GGA-PBEsol predicts that Sn2Ge3Si3 [Cm] (+1.2% uniaxial strain along [100]) has a mean density of states in a window of roughly ±0.4 eV centred on EF of 0.071 states/eV per atom, an E_strain of 1.367 meV atom⁻¹ and a uniaxial stress (+ tensile, − compressive) of 1.455 GPa.

DFT-LDA predicts that As2AlB3N6 [P3m1, no. 156] has a mean density of states in a window of roughly ±0.4 eV centred on EF of 0.187 states/eV per atom.

r²SCAN predicts that Zr2Ti2Hf3Si5 [C2, no. 5] (at a pressure of 1.5 GPa) has a mean density of states in a window of roughly ±0.4 eV centred on EF of 0.614 states/eV per atom.

r²SCAN predicts that brunogeierite (GeFe2O4) (at a pressure of 3 GPa) has a mean density of states in a window of roughly ±0.4 eV centred on EF of 0.366 states/eV per atom, a spin polarization P close to the Fermi level of -98.90 % and a largest local spin magnetic moment μ_spin of 3.457 μB. Measurements on GeFe2O4 (Fd-3m) find an ordered moment of 3 μB (for Fe, give or take 0.1, in a non-coplanar order with six propagation vectors, by neutron diffraction, on a single crystal).

GGA-PBEsol predicts that Pd2NiB3 [Cmcm] (+2% uniaxial strain along [010]) has a mean density of states in a window of roughly ±0.4 eV centred on EF of 0.310 states/eV per atom, an E_strain of 2.255 meV atom⁻¹ and a uniaxial stress (+ tensile, − compressive) of 3.772 GPa.

GGA-PBE predicts that MnIrSi [Pnma, no. 62] (fixed MnCoSi cell) has a mean density of states in a window of roughly ±0.4 eV centred on EF of 0.623 states/eV per atom, a spin polarization P close to the Fermi level of -12.76 % and a largest local spin magnetic moment μ_spin of 2.722 μB.

vdW-DF-cx gives FeB-type titanium monosilicide (remark: doubtful: the average over energy may be far from the value at the Fermi level itself, and can even change the other way) a mean density of states in a window of roughly ±0.4 eV centred on EF of 0.405 states/eV per atom.

r²SCAN gives InVSe4 [P21/c, no. 14] (ferromagnetic (001) planes stacked antiferromagnetically) a mean density of states in a window of roughly ±0.4 eV centred on EF of 0.476 states/eV per atom and a largest local spin magnetic moment μ_spin of 1.762 μB.

DFT-LDA predicts that Ca4Mg7Zn [Amm2] (-1% biaxial strain in the (001) plane) has a mean density of states in a window of roughly ±0.4 eV centred on EF of 0.640 states/eV per atom and a mean in-plane stress σ∥ (positive = tensile) of -0.843 GPa.

PBE+SOC gives Pb3Ge13 [P3m1, no. 156] a mean density of states in a window of roughly ±0.4 eV centred on EF of 0.182 states/eV per atom.

DFT-LDA gives GeMoO5 [Pmn21, no. 31] (+3% strain along the [010] axis, no transverse cell relaxation) a mean density of states in a window of roughly ±0.4 eV centred on EF of 0.204 states/eV per atom.

WC predicts that Hf5As5O2 [C2/m, no. 12] has a mean density of states in a window of roughly ±0.4 eV centred on EF of 0.387 states/eV per atom.

TPSS gives TaSi2CGe2 [P3m1, no. 156] a mean density of states in a window of roughly ±0.4 eV centred on EF of 0.379 states/eV per atom.

DFT-LDA gives MnMoN2 [P-6m2, no. 187] (at a pressure of 12 GPa) a mean density of states in a window of roughly ±0.4 eV centred on EF of 0.593 states/eV per atom and a largest local spin magnetic moment μ_spin of 1.913 μB.

optB86b-vdW predicts that NbMoSe4 [Pmma, no. 51] (at a pressure of 2 GPa) (remark: doubtful) has a mean density of states in a window of roughly ±0.4 eV centred on EF of 0.515 states/eV per atom.

DFT-LDA gives BaMgPt6O8 [Pm-3, no. 200] (remark: doubtful) a mean density of states in a window of roughly ±0.4 eV centred on EF of 0.247 states/eV per atom.

r²SCAN gives GaB5N3P3 [Amm2, no. 38] a mean density of states in a window of roughly ±0.4 eV centred on EF of 0.275 states/eV per atom.

TPSS predicts that Co3Ni5Si3Ge [Pm] (+1.12% shear strain between [001] and [100]) has a mean density of states in a window of roughly ±0.4 eV centred on EF of 0.622 states/eV per atom.

GGA-PBE predicts that WMoN2 [Imm2] (+1.2% uniaxial strain along [010]) has a mean density of states in a window of roughly ±0.4 eV centred on EF of 0.562 states/eV per atom, an E_strain of 2.490 meV atom⁻¹ and a uniaxial stress (+ tensile, − compressive) of 6.474 GPa.

r2SCAN+rVV10 gives PtCo7Ge7Si [Cm, no. 8] ((010)-plane biaxial strain: -3%, cell clamped out of plane) (remark: doubtful) a mean density of states in a window of roughly ±0.4 eV centred on EF of 0.487 states/eV per atom.

r²SCAN gives Hf2WVO8 [Cmmm] (-1% biaxial strain in the (100) plane) a mean density of states in a window of roughly ±0.4 eV centred on EF of 0.286 states/eV per atom, a spin polarization P close to the Fermi level of 75.25 %, a largest local spin magnetic moment μ_spin of 1.899 μB, an E_strain of 4.017 meV atom⁻¹ and a mean in-plane stress σ∥ (positive = tensile) of -5.522 GPa.

r²SCAN predicts that Au10InBi [C2, no. 5] has a mean density of states in a window of roughly ±0.4 eV centred on EF of 0.281 states/eV per atom.

GGA-PBEsol gives Al3V3N8 [P-6, no. 174] (remark: doubtful) a mean density of states in a window of roughly ±0.4 eV centred on EF of 0.159 states/eV per atom.

GGA-PBEsol gives VMnZn [Ama2] a mean density of states in a window of roughly ±0.4 eV centred on EF of 0.876 states/eV per atom.

TPSS predicts that manganese(II) telluride [Fm-3m, no. 225] (moments aligned ferromagnetically) has a mean density of states in a window of roughly ±0.4 eV centred on EF of 0.657 states/eV per atom, a spin polarization P close to the Fermi level of -30.30 % and a largest local spin magnetic moment μ_spin of 3.985 μB. When MnTe (NiAs type, P63/mmc) is measured, the ordered moment is 5 μB (for Mn).

GGA-PBEsol predicts that Ti3V2Si3 [P63/mcm, no. 193] (-3% (10-10) biaxial strain) has a mean density of states in a window of roughly ±0.4 eV centred on EF of 0.634 states/eV per atom, an E_strain of 28.39 meV atom⁻¹ and a mean in-plane stress σ∥ (positive = tensile) of -11.40 GPa.

GGA-PBE predicts that In3Al2GaO9 [P-3m1, no. 164] (fixed La3Al2GaO9 cell) (remark: doubtful) has a mean density of states in a window of roughly ±0.4 eV centred on EF of 0.234 states/eV per atom.

GGA-PBEsol gives ordered Ge0.75Si1.25C [Pm, no. 6] a mean density of states in a window of roughly ±0.4 eV centred on EF of 0.177 states/eV per atom.

GGA-PBEsol predicts that TiIr2NbO8 [Imm2] (remark: doubtful) has a mean density of states in a window of roughly ±0.4 eV centred on EF of 0.320 states/eV per atom.

GFN1-xTB (tight binding) gives Ge2Si5C5 [P3m1, no. 156] (remark: doubtful: it relaxed to a cell whose proportions differ from the given one's by over 8%) a mean density of states in a window of roughly ±0.4 eV centred on EF of 0.239 states/eV per atom.

DFT-LDA gives Ni2Cu3Al [Pm] (-1.2% biaxial strain in the (001) plane) a mean density of states in a window of roughly ±0.4 eV centred on EF of 0.731 states/eV per atom, a spin polarization P close to the Fermi level of -28.67 % and a largest local spin magnetic moment μ_spin of 0.375 μB.

vdW-DF-cx gives VMo4Si10 [I4/mmm, no. 139] (under uniaxial strain of +1.6% in the [001] direction) a mean density of states in a window of roughly ±0.4 eV centred on EF of 0.203 states/eV per atom.